Simulation summary

PET-OMat-S (machine-learned potential) gives NiCoHfSi2 (I-4m2) (remark: without LO-TO splitting) a highest phonon wavenumber at q = 0 (without LO–TO splitting) of 508 1/cm.
DFT-PBE predicts that ordered In2S1.5Se1.5 (R32) (remark: without LO-TO splitting) has a highest phonon wavenumber at q = 0 (without LO–TO splitting) of 268 1/cm.
When C (Fd-3m) is measured, the highest zone-centre phonon is 1332 cm⁻¹ (diamond, single crystal, T2g, Raman). RPBE gives diamond (C) (remark: without LO-TO splitting) a highest phonon wavenumber at q = 0 (without LO–TO splitting) of 1279 1/cm.
EAM (force field) predicts that PdCo3Fe4 (P4/mmm) (remark: without LO-TO splitting) has a highest phonon wavenumber at q = 0 (without LO–TO splitting) of 312 1/cm.
rVV10 predicts that ordered Sn0.5Ge0.5Se (Pmn21) (remark: without LO-TO splitting) has a highest phonon wavenumber at q = 0 (without LO–TO splitting) of 202 1/cm.
DFT-PBE gives MgGeN2 (P3m1) (remark: without LO-TO splitting) a highest phonon wavenumber at q = 0 (without LO–TO splitting) of 796 1/cm.
PET-OMAD-S (machine-learned potential) predicts that WNbSi4 (C2/m) (remark: without LO-TO splitting) has a highest phonon wavenumber at q = 0 (without LO–TO splitting) of 381 1/cm.
DFT-PBEsol predicts that an isolated sheet of ordered SnS0.5Se0.5 (on the lattice of Pb2SSe) (remark: without LO-TO splitting) has a highest phonon wavenumber at q = 0 (without LO–TO splitting) of 279 1/cm.
PET-OMAD-S (machine-learned potential) predicts that NbTaS5 (Pm) (remark: without LO-TO splitting) has a highest phonon wavenumber at q = 0 (without LO–TO splitting) of 415 1/cm.
In experiments on unstrained Al2O3 (corundum, R-3c), the highest zone-centre phonon is 751 cm⁻¹ (ceramic, Raman backscattering). DFT-PBE gives corundum (Al2O3) (-2.4% biaxial strain in the (0001) plane) (remark: without LO-TO splitting) a highest phonon wavenumber at q = 0 (without LO–TO splitting) of 755 1/cm.
DFT-PBEsol gives Zn2Mg2S3Se (P3m1) (+1.6% biaxial strain in the (0001) plane) (remark: without LO-TO splitting) a highest phonon wavenumber at q = 0 (without LO–TO splitting) of 367 1/cm.
DFT (r2SCAN) gives L12-ordered CuAu3 (+1.5% biaxial strain in the (001) plane) (remark: without LO-TO splitting) a highest phonon wavenumber at q = 0 (without LO–TO splitting) of 157 1/cm.
DFT-PBE gives Sn2PbBaO6 (Amm2) (remark: without LO-TO splitting) a highest phonon wavenumber at q = 0 (without LO–TO splitting) of 651 1/cm.
DFT-PBE gives PbH2 (P42/mnm) (at 16 GPa) (remark: without LO-TO splitting) a highest phonon wavenumber at q = 0 (without LO–TO splitting) of 1369 1/cm.
PET-OMat-S (machine-learned potential) gives ZnTl3Cl5 (I4/mcm) (remark: without LO-TO splitting) a highest phonon wavenumber at q = 0 (without LO–TO splitting) of 277 1/cm.
As measured, PbS (Fm-3m) has a highest zone-centre phonon of 65.04 cm⁻¹ (300 K, zone-centre TO phonon). TPSS predicts that galena (PbS) (remark: without LO-TO splitting) has a highest phonon wavenumber at q = 0 (without LO–TO splitting) of 80 1/cm.
PET-OMAD-S+D3(BJ) (machine-learned potential) predicts that Zn5CdSe3Te3 (P3m1) (remark: without LO-TO splitting) has a highest phonon wavenumber at q = 0 (without LO–TO splitting) of 238 1/cm.
PET-OMAD-S (machine-learned potential) predicts that Ta4GeC3 (P-43m) (+1% uniaxial strain along [001]) (remark: without LO-TO splitting) has a highest phonon wavenumber at q = 0 (without LO–TO splitting) of 683 1/cm.
DFT-PBEsol predicts that ordered HgS0.5Se0.5 (P-4m2) (remark: without LO-TO splitting) has a highest phonon wavenumber at q = 0 (without LO–TO splitting) of 227 1/cm.
MACE-MPA-0 (machine-learned potential) gives PdPtTi2Si4 (Pm) (remark: doubtful: it relaxed to a cell whose proportions differ from the given one's by over 8%; without LO-TO splitting) a highest phonon wavenumber at q = 0 (without LO–TO splitting) of 326 1/cm.
DFT-PBEsol gives GaInPAs (R3m) (-0.5% biaxial strain in the (0001) plane) (remark: without LO-TO splitting) a highest phonon wavenumber at q = 0 (without LO–TO splitting) of 317 1/cm.
PET-MAD-S 1.6+D3(BJ) (machine-learned potential) gives Sb2S3 (R-3m) (remark: without LO-TO splitting) a highest phonon wavenumber at q = 0 (without LO–TO splitting) of 293 1/cm.
MACE-MPA-0 (machine-learned potential) predicts that 4H-GeC (-1% biaxial strain in the (0001) plane) (remark: without LO-TO splitting) has a highest phonon wavenumber at q = 0 (without LO–TO splitting) of 696 1/cm.
DFT (LDA) predicts that fluorite-type CoSi2 (Fm-3m) (-4.5% biaxial strain in the (001) plane) (remark: without LO-TO splitting) has a highest phonon wavenumber at q = 0 (without LO–TO splitting) of 404 1/cm.